{"formula": "MoCo", "case": "slab model of the (101) surface, ~8 Å slab cut parallel to {111} of the cubic parent structure, with Ir occupying the outermost Co sites", "xc": "LDA (VWN)", "calculated bandgap energy [eV]": 0.00}
{"formula": "1T-HfS₂", "sg": "#164", "case": "two-dimensional crystal, 1-layer", "xc": "LDA", "EA [eV]": 5.50}
{"formula": "TaMoO₄", "sg": "#14", "xc": "PET-MAD-S 1.6 (machine-learned potential)", "volume per atom [Å³/atom]": 11.4}
{"formula": "WS₂", "sg": "#194", "case": "two-dimensional crystal, 4 layers thick", "xc": "LDA", "E_vac − E_VBM [eV]": 5.33, "measured": "WS2 (R3m): ionisation energy = 5.74 eV (film, 1 layer)"}